IrV₁₁ in Immm, #71, (001) surface plane, 6.2 Å film
functional: vdW-DF-C09
remark: doubtful: it includes the strain energy of another functional's geometry
γ_surf: 3.41 J m⁻²

eulytine (bismuth orthosilicate), point defect Ti(Bi), 1 in 8
functional: r2SCAN50
theoretical max. energy gap near E_F: 7.840 eV
theoretical occupied-unoccupied gap: 7.840 eV
total spin moment m_s of the cell: 1 μ_B
maximum site-projected spin moment: 0.765 μ_B
experimental value: undoped Bi4Si3O12 (I-43d): optical gap = 4.35 eV (single crystal, transmission cut-off wavelength)

In₉Ir₂Ba in P6/mmm, #191, point defect Ru(Ir), 1 in 4
functional: PET-OMat-S (machine-learned potential)
ΔE_sub: 0.28 eV

Ir₅CrV₄ in P4/mmm, #123, (110) surface plane, 7.6 Å film
functional: hybrid DFT (HSE06)
theoretical band-gap energy: 0.00 eV

BaMg2AuSi in I4mm, (100) surface, 4.5 Å film
functional: DFT-PBEsol
remark: doubtful
DOS within ~0.2 eV of E_F: 0.652 states/eV per atom

O1-NiO2 in P-3m1, Hf substituting for Ni, 1 in 9
functional: M11
theoretical max. energy gap near E_F: 7.372 eV
theoretical occupied-unoccupied gap: 7.372 eV

MnAl (manganese aluminum) in Pm3̄m, #221, point defect Rh(Al), 1 in 16
functional: PBEsol+DMFT
largest long-lived d-shell local moment in the paramagnetic state: 2.723 μ_B
largest unscreened (instantaneous) d-shell local moment: 3.077 μ_B

RhRu₇ in P6̄m2, #187
functional: LDA (VWN)
DOS within ~0.4 eV of E_F: 0.880 states/eV per atom

Al₃Co₄Fe in P4/mmm, #123, (110) surface plane, 8.0 Å film
functional: DFT (r2SCAN)
remark: doubtful
γ_surf: 2.40 J m⁻²

Pd₄Zr₃Sb₂As₂ in I4̄2m, #121
functional: HSE12
theoretical band-gap energy: 0.75 eV

NaGe6 in Cmcm
functional: DFT-PBEsol
S-wave velocity of the polycrystalline material: 1.836 km s⁻¹
θ_D^el: 219.1 K

Co4Pd in R-3m, (11-20) surface, 5.1 Å film
functional: MEAM (force field)
γ_surf: 2.09 J m⁻²

YCu3Al2 in P6/mmm
functional: DFT (r2SCAN)
DOS within ~0.4 eV of E_F: 0.405 states/eV per atom

ordered Cd₀.₄Zn₀.₆S in Cm, #8, point defect As(S) (next to 4 Zn), 1 in 15
functional: hybrid DFT (HSE06)
remark: doubtful
theoretical max. energy gap near E_F: 2.014 eV

YSc2N3 in P21/m
functional: DFT-PBEsol
lowest optical phonon frequency at Γ (imaginary shown as negative): 144.8 1/cm

AgYBaSSe₂ in Cmcm, #63
functional: MS0
remark: doubtful: it includes the strain energy of another functional's geometry
formation energy: -1.75 eV atom⁻¹

anti-bixbyite trimagnesium dinitride, point defect Br(N) (site 2 of 2), 1 in 16
functional: PET-OMat-S (machine-learned potential)
ΔE_sub: 3.20 eV

Cu₅Co₂ in R3̄m, #166
functional: DFT (r2SCAN)
cell length a: 2.505 Å
lattice parameter c: 43.40 Å
mass density: 9.199 g/cc
mean NN distance: 2.480 Å
smallest interatomic separation: 2.416 Å

Mn2Ni12AlCd in I4/mmm
functional: MACE-MPA-0 (machine-learned potential)
Voigt–Reuss–Hill shear modulus: 81.05 GPa
VRH Young's modulus: 209.8 GPa
max. Γ phonon freq. (computed cell): 296.3 1/cm
excess enthalpy over a mechanical mixture of P4/mmm MnNi₆Cd and P4/mmm MnNi₆Al: 4.887 meV/atom
ν (Hill average): 0.294
longitudinal wave speed c_L in a polycrystal: 5.755 km s⁻¹

Cu₂CoRuTi₄ in P4mm, #99, (110) surface plane, 10.8 Å film
functional: PET-OMat-S (machine-learned potential)
γ_surf: 1.79 J m⁻²

scheelite-type CsTcO4 in I41/a, (001) surface, 3.5 Å film
functional: DFT-PBEsol
theoretical band-gap energy: 3.94 eV

GaFe₅V₄ in P4/mmm, #123, (101) surface plane, 8.4 Å film
functional: DFT (r2SCAN)
remark: doubtful
DOS within ~0.2 eV of E_F: 0.777 states/eV per atom
spin polarisation in the vicinity of the Fermi level: -16.04 %
maximum site-projected spin moment: 2.952 μ_B

La2Rh3Ni in R-3m
functional: TM
DOS within ~0.4 eV of E_F: 0.651 states/eV per atom

NiPdLa₂Sb₂ in P6̄m2, #187, (112̄0) surface plane, 6.7 Å film
functional: PET-OMat-S (machine-learned potential)
γ_surf: 1.01 J m⁻²

MnCaF₆ in C2/m, #12
functional: optPBE-vdW
magnetic moment per atom: 0.38 μ_B/atom

CaPbTi2O6 in Amm2, neutral O vacancy (site 1 of 4), 30-atom cell
functional: DFT-PBEsol
theoretical max. energy gap near E_F: 2.044 eV
theoretical occupied-unoccupied gap: 0.000 eV

Ir₃Nb in Pm3̄m, #221, (311) surface plane, 5.9 Å film
functional: hybrid DFT (HSE06)
theoretical band-gap energy: 0.00 eV

Ag4In in R-3m, (10-11) surface, 7.7 Å film
functional: HSEsol
workfunction: 4.07 eV

cubic perovskite barium zirconium oxide, point defect Cr(Zr), 1 in 8
functional: DFT (LDA)
theoretical max. energy gap near E_F: 1.144 eV
theoretical occupied-unoccupied gap: 0.000 eV
experimental value: undoped BaZrO3 (cubic perovskite, Pm-3m): band gap = 5.3 eV

YPt2Ge in P63/mmc, Pd substituting for Pt, 1 in 16
functional: DFT (r2SCAN)
DOS within ~0.4 eV of E_F: 0.369 states/eV per atom

Ru2AuAl3 in P4/mmm
functional: DFT-PBEsol
bulk modulus B_0: 191 GPa

YScCu in I4mm
functional: r2SCAN+D3(BJ)-ATM
formation energy: -0.13 eV atom⁻¹